Calculated properties

Compound, Symmetry, Case, Functional, Remark, Result, experiment
Sn4S7Se, "R3m, no. 160", "Se_S^{0} center (site 3 of 3), 24-atom supercell", DFT (LDA), -, theoretical width of the largest electronic gap close to EF 0.565 eV; theoretical gap between the highest occupied and lowest unoccupied levels 0.565 eV, -
Al2PSb, "P-4m2, no. 115", "Sn_Sb center, 1 in every 8 substituted", hybrid DFT (HSE06), -, theoretical width of the largest electronic gap close to EF 0.768 eV; theoretical gap between the highest occupied and lowest unoccupied levels 0.000 eV, -
LiInSnO4, "Pmc21, no. 26", -, PBE0, -, theoretical width of the largest electronic gap close to EF 4.145 eV; theoretical gap between the highest occupied and lowest unoccupied levels 4.145 eV, -
MoSTe, -, "Te_S^{0} center in a sheet, 36-atom supercell", hybrid DFT (HSE06), -, theoretical width of the largest electronic gap close to EF 1.671 eV; theoretical gap between the highest occupied and lowest unoccupied levels 1.671 eV, -
Cs2Te5, "Cmcm, no. 63", -, DFT (r2SCAN), -, theoretical width of the largest electronic gap close to EF 0.366 eV; theoretical gap between the highest occupied and lowest unoccupied levels 0.366 eV, -
rock-salt NaCl, Fm-3m, -, PBE+D3, -, theoretical width of the largest electronic gap close to EF 5.315 eV; theoretical gap between the highest occupied and lowest unoccupied levels 5.315 eV, band gap 8.5 eV (NaCl type)
willemite-II trisilicon tetranitride, -, "Hf_Si center, 1 in every 12 substituted", HSE06@PBE, -, theoretical width of the largest electronic gap close to EF 4.963 eV; theoretical gap between the highest occupied and lowest unoccupied levels 4.963 eV, undoped Si3N4 (amorphous): band gap 5.0 eV (stoichiometric)
15R-carborundum, "R3m, no. 160", "P_Si center (site 3 of 5), 1 in every 20 substituted", DFT-PBE, -, theoretical width of the largest electronic gap close to EF 1.765 eV; theoretical gap between the highest occupied and lowest unoccupied levels 0.000 eV, "undoped SiC (15R, R3m): band gap 3.0 eV (indirect)"
In5P3As2, "Cm, no. 8", "Va_P^{0} center (site 1 of 2), 30-atom supercell", hybrid DFT (HSE06), -, theoretical width of the largest electronic gap close to EF 0.368 eV; theoretical gap between the highest occupied and lowest unoccupied levels 0.000 eV, "In5P3As2 (alloy, F-43m): band gap 0.93 eV (film, 4 K, photoluminescence)"
Hf3Zr2S10, P-3m1, "neutral Hf vacancy (site 2 of 2), 45-atom cell", PBE+D3(BJ), -, theoretical width of the largest electronic gap close to EF 0.628 eV; theoretical gap between the highest occupied and lowest unoccupied levels 0.628 eV, -
zircon-type scandium(III) phosphate, "I41/amd, no. 141", "Si_P center, 1 in every 6 substituted", HSEsol, -, theoretical width of the largest electronic gap close to EF 5.711 eV; theoretical gap between the highest occupied and lowest unoccupied levels 0.515 eV; net spin magnetization integrated over the cell 0.998 μ_B; largest single-site spin moment (m_max) 0.197 μ_B, "undoped ScPO4 (I41/amd): optical gap 7.5 eV (powder, exciton peak in VUV luminescence excitation spectrum)"
bismuth triselenide, -, "Va_Se^{0} center (3-fold site) in a sheet, 35-atom supercell", HSEsol, doubtful, theoretical width of the largest electronic gap close to EF 0.801 eV, -
In3GaAl2Sb6, "Cm, no. 8", "Va_Sb^{0} center (site 2 of 6), 36-atom supercell", RPBE, -, theoretical width of the largest electronic gap close to EF 0.263 eV; theoretical gap between the highest occupied and lowest unoccupied levels 0.000 eV, -
zinc-blende cadmium(II) selenide, -, "Al_Cd center, 1 in every 16 substituted", DFT-PBEsol, doubtful, theoretical width of the largest electronic gap close to EF 0.403 eV, "undoped CdSe (zincblende, F-43m): band gap 1.7 eV (300 K)"
Mg2Zn5O7, "R3m, no. 160", -, hybrid DFT (HSE06), -, theoretical width of the largest electronic gap close to EF 2.745 eV; theoretical gap between the highest occupied and lowest unoccupied levels 2.745 eV, -
titanium(IV) oxide-II, -, "Nb_Ti center, 25% Nb doping", HSE03, -, theoretical width of the largest electronic gap close to EF 2.996 eV; theoretical gap between the highest occupied and lowest unoccupied levels 0.000 eV; net spin magnetization integrated over the cell 1 μ_B; largest single-site spin moment (m_max) 0.699 μ_B, "TiO2 (Pbcn): optical gap 3.18 eV (nanostructure, roughly, taken as an indirect gap, at an unstated temperature, by EELS and diffuse reflectance, on a nanocrystalline powder)"